Calculated properties

Q: What does LAK give for cassiterite (tin dioxide) (ε<sub>biax</sub> = -2.4% in the (110) plane)?
A: The energy relative to the unstrained cell is 26.97 meV/atom and the mean in-plane stress, positive in tension is -14.86 GPa.

Q: What does MACE-MPA-0+D3(BJ) (machine-learned potential) give for monoclinic ordered Sn<sub>0.5</sub>Ge<sub>0.5</sub>F<sub>4</sub> (C2/m) (+2% strain applied along the [010] axis)?
A: The volume is 14.0 Å³ per atom.

Q: What does PBE+D3(BJ) give for HfSSe (P3m1) (+2.4% shear strain between [11-20] and [1-100])?
A: The energy relative to the unstrained cell is 2.211 meV/atom and the shear stress is 1.294 GPa.

Q: What does DFT-PBEsol give for MgS (P63mc) (remark: without LO-TO splitting)?
A: The highest zone-center phonon is 416 cm⁻¹.
When MgS (Fm-3m) is measured, the highest zone-centre phonon is 240 cm⁻¹ (infrared spectroscopy).

Q: What does DFT-PBEsol give for an ultrathin sheet of BiAs<sub>3</sub>Se<sub>3</sub>Te<sub>3</sub> (remark: doubtful)?
A: The electron affinity is 4.55 eV.

Task: estimate the PET-OMAD-S (machine-learned potential) result for tetragonal TiTa<sub>2</sub>Nb<sub>2</sub>N<sub>5</sub> (I4/mmm).
Answer: lowest optical phonon at the zone centre (negative if imaginary) 80.69 cm⁻¹

Task: estimate the DFT-PBEsol result for monoclinic NiAg<sub>3</sub>Al<sub>3</sub> (Cm).
Answer: volume 14.9 Å³ per atom

Q: What does MACE-MPA-0 (machine-learned potential) give for VMoN2 (R-3m)?
A: The formation energy is -0.60 eV per atom.

Q: What does DFT-PBEsol give for tetragonal YCo<sub>2</sub>Si<sub>2</sub> (I4/mmm) (at the lattice parameters of LaCo<sub>2</sub>Si<sub>2</sub>)?
A: The mean distance to the nearest neighbour is 2.453 Å and the mean distance from the Y site to its 16 nearest neighbours is 3.139 Å.

Q: What does PET-OMat-S (machine-learned potential) give for Sc4InAl3N8 (C2/m) (-0.5% uniaxial strain along [100])?
A: The energy relative to the unstrained cell is 0.215 meV/atom and the uniaxial stress, positive in tension is -1.308 GPa.

Q: What does DFT-PBEsol give for orthorhombic VO<sub>2</sub> (vanadium dioxide) (Pnma)?
A: The density is 2.946 g/cm³, the mean distance to the nearest neighbour is 1.791 Å, the lattice constant a is 5.873 Å, the lattice constant b is 3.797 Å, the lattice constant c is 8.386 Å and the shortest distance from V to another atom is 1.755 Å.
Measurements on VO2 (P21/c) find a density of 4.65 g/cm³ (specific gravity).

Task: estimate the rev-vdW-DF2 result for trigonal ordered W<sub>0.5</sub>Mo<sub>0.5</sub>Se<sub>1.25</sub>Te<sub>0.75</sub> (P3m1) (-3% strain applied along the [11-20] axis) (remark: doubtful: the gap is so narrow that the bands may be inverted).
Answer: hole mass (harmonic mean over directions) 1.965 m_e

Task: estimate the DFT-r2SCAN result for Sc4InN5 (Immm) (+2.4% uniaxial strain along [001]).
Answer: volume 11.9 Å³ per atom

Q: What does DFT-PBEsol give for B2 RuAl (Pm-3m) (-1.2% biaxial strain in the (001) plane)?
A: The density is 8.168 g/cm³, the mean distance to the nearest neighbour is 2.567 Å, the shortest distance from Al to its first shell of neighbours is 2.567 Å, the longest distance from Al to its first shell of neighbours is 2.567 Å and the strain normal to the (001) plane is 1.162 %.
Experimentally, unstrained RuAl (CsCl type (B2), Pm-3m) has a density of 7.87 g/cm³ (theoretical density).

Q: What does DFT-PBE give for Ni2In-type dicobalt germanide?
A: The density of states within about 0.2 eV of the Fermi level is 1.066 states/eV per atom.

Q: What does DFT-r2SCAN give for zircon-type lutetium phosphate?
A: The volume is 11.5 Å³ per atom.
Experimentally, it has a volume of 11.40 Å³/atom (diffraction).